DFT results

formula  space group  system  functional  remark  result  lab value
cubic Laves phase YFe2  -  -  r²SCANh  -  formation energy per atom 0.10 eV/atom  -
Sm2O3  C2/m  on the r2SCAN structure  HISS  4f levels left out  theoretical minimum direct energy gap 6.14 eV  Sm2O3 (B-form, C2/m): optical gap 5.04 eV (film, 298 K, UV absorption edge)
zero-dimensional perovskite Cs4PbBr6  R-3c  -  rev-vdW-DF2  without LO-TO splitting  highest optical phonon frequency at Γ 121 cm^-1  Cs4PbBr6 (R-3c): highest zone-centre phonon 126 cm⁻¹ (film, Raman spectroscopy)
marcasite-type RuSb2  Pnnm  structure relaxed at the r²SCAN level  DD-r²SCANH  -  theoretical minimum direct energy gap 0.77 eV  smallest direct gap 0.79 eV (orthorhombic marcasite-type, single crystal, along c, infrared reflectivity)